Task: estimate the PET-OMAD-S+D3(BJ) (machine-learned potential) result for AlYTe3 (space group P21/m, #11).
Answer: formation energy from the elements -0.77 eV/atom

Q: What does PBEsol0 give for 1T-platinum disulfide (space group P-3m1, #164) ([1-100]–[0001] shear strain: +0.75%)?
A: The theoretical direct gap E_g,dir is 2.359 eV.

In experiments on CuTiSn (P63mc), a = 4.397, c = 6.017 Å (powder).
Task: estimate the r²SCAN result for CuTiSn (space group P63mc).
Answer: lattice parameter a 4.369 Å, c-axis lattice parameter 6.090 Å, mass density 7.590 g cm⁻³ and mean distance to the closest neighbouring atom 2.631 Å

Task: estimate the PBEsol result for CdAg2SiS4 (space group Pmn21, #31) (+2.4% (010) biaxial strain, out-of-plane dimension fixed).
Answer: lowest zone-center optical phonon frequency (negative if imaginary) 36.62 1/cm

Task: estimate the GAM result for 3R-NbS2 (space group R3m) (+4.5% shear strain between [11-20] and [0001]).
Answer: density of states N(E) averaged over approximately E_F ± 0.2 eV 0.969 states/eV per atom and Fermi velocity averaged over the Fermi surface 2.094 10⁵ m/s

Task: estimate the LDA result for GaTl3Sr2P4 (space group Cm, #8) (remark: doubtful: it includes the strain energy of another functional's geometry).
Answer: formation energy from the elements -0.45 eV/atom

Task: estimate the HSE06 result for GaCaSi (space group Pmmm, #47) (at the lattice parameters of SrGaSi).
Answer: density of states N(E) averaged over approximately E_F ± 0.2 eV 0.303 states/eV per atom

Q: What does TASK give for GaVO4 (gallium vanadate) (space group Cmcm, #63) (remark: doubtful)?
A: The conduction-band effective mass is 3.25 mₑ.

Task: estimate the MACE-MPA-0 (machine-learned potential) result for BAl3P3Sb (space group P3m1, #156) (remark: without LO-TO splitting).
Answer: highest phonon wavenumber at q = 0 (without LO–TO splitting) 532 1/cm

Task: estimate the PBEsol result for Al2CuTi (space group Imm2, #44) (at the lattice parameters of CoCuAl2).
Answer: lowest zone-center optical phonon frequency (negative if imaginary) 217.7 1/cm

Q: What does r2SCAN0 give for PtSnTiS6 (space group R3, #146) (under 8 GPa)?
A: The theoretical electronic band gap is 1.42 eV.

Q: What does HSE06 give for NbMoNi4Si6 (space group Pm)?
A: The atomic volume is 13.7 Å³ per atom.

Q: What does HSE06 give for ZnSrBaP2 (space group Cmc21, #36)?
A: The lattice parameter a is 4.298 Å, the unit-cell parameter b is 16.71 Å, the c-axis lattice parameter is 7.504 Å, the mass density is 4.341 g cm⁻³ and the mean distance to the closest neighbouring atom is 2.747 Å.

Q: What does r²SCAN give for CaBa3Te4 (space group Cmmm, #65) ((001) in-plane biaxial strain of +1%)?
A: The lattice parameter a is 9.866 Å, the unit-cell parameter b is 13.95 Å, the c-axis lattice parameter is 4.848 Å, the mass density is 4.792 g cm⁻³, the mean distance to the closest neighbouring atom is 3.409 Å and the smallest first-neighbour distance of calcium is 3.344 Å.

Q: What does r²SCAN give for GaCsAsH (space group P3m1, #156) (remark: doubtful: two programs disagree under PBEsol)?
A: The ε_∞ (isotropic average) is 7.192 and the directionally averaged long-wavelength refractive index is 2.682.

Task: estimate the AM05 result for Cu2Pt3Pd3 (space group Immm, #71) (remark: doubtful: it includes the strain energy of another functional's geometry).
Answer: energy of mixing ΔE_mix (reference states: Pt3Cu and Pd3Cu, both in space group P4/mmm) -17.17 meV per atom

Task: estimate the HSE06 result for Hg3MgTe4 (space group P-43m, #215).
Answer: atomic volume 34.9 Å³ per atom

Task: estimate the HSEsol result for In4NP3 (space group R3m) (+3% biaxial strain in the (0001) plane).
Answer: total energy per atom referenced to zero strain 19.04 meV per atom and direction-averaged in-plane stress σ_ip (positive for tension) 4.374 GPa

Task: estimate the HSE06 result for ZnAg2 (space group I4/mmm, #139) ((100) in-plane biaxial strain of +1.2%).
Answer: lowest zone-center optical phonon frequency (negative if imaginary) 84.37 1/cm

Q: What does PBEsol give for SrMg2CuGa (space group I4mm)?
A: The density of states N(E) averaged over approximately E_F ± 0.2 eV is 0.664 states/eV per atom, the Drude ħω_p (rms average over x, y and z) is 5.727 eV, the ω_p (basal plane) is 5.609 eV, the ω_p ∥ c is 5.955 eV, the (ρλ)_avg over directions is 10.51 10⁻¹⁶ Ω m² and the in-plane ρλ product is 10.03 10⁻¹⁶ Ω m².

Task: estimate the PBEsol result for AlPdLa (space group P-6m2, #187).
Answer: (ρλ)_avg over directions 11.53 10⁻¹⁶ Ω m², in-plane ρλ product 11.67 10⁻¹⁶ Ω m², out-of-plane (c-axis) ρλ product 11.25 10⁻¹⁶ Ω m² and ν_H 0.435

Q: What does LDA give for Ag2SbS3 (space group Imm2)?
A: The atomic volume is 22.4 Å³ per atom.

Task: estimate the WC result for Mo2SrBaO8 (space group I-4m2, #119).
Answer: conduction-band effective mass 1.16 mₑ

Task: estimate the MS0 result for ThCdK2Te4 (space group P2/m, #10).
Answer: hole conductivity effective mass (directional harmonic mean) 0.582 mₑ

Q: What does LAK give for Ta2WMoC2 (space group Pm) (remark: doubtful: it includes the strain energy of another functional's geometry)?
A: The formation energy from the elements is -0.37 eV/atom.

Task: estimate the r²SCAN result for PdCu4 (space group I4/m) (+2.25% uniaxial strain along [001], other dimensions held).
Answer: lowest zone-center optical phonon frequency (negative if imaginary) 138.7 1/cm

Task: estimate the HSE06 result for Cd6Si2N (space group Fm-3m, #225).
Answer: theoretical electronic band gap 0.00 eV

Q: What does B3LYP give for CTe2 (carbon ditelluride) (space group Pa-3, #205) (under 6 GPa)?
A: The theoretical direct gap E_g,dir is 1.386 eV.

Task: estimate the HSE06+D3 result for LaH2Br (space group R-3m, #166) (under 3 GPa).
Answer: lowest zone-center optical phonon frequency (negative if imaginary) 47.33 1/cm

Task: estimate the HSE06 result for ScNa2PS4 (space group P2/m, #10).
Answer: formation energy from the elements -1.16 eV/atom

Task: estimate the optB86b-vdW result for SnAgY (space group P-6m2, #187).
Answer: formation energy from the elements -0.60 eV/atom

Q: What does HISS give for AuIrO2 (space group P63/mmc)?
A: The theoretical electronic band gap is 2.85 eV.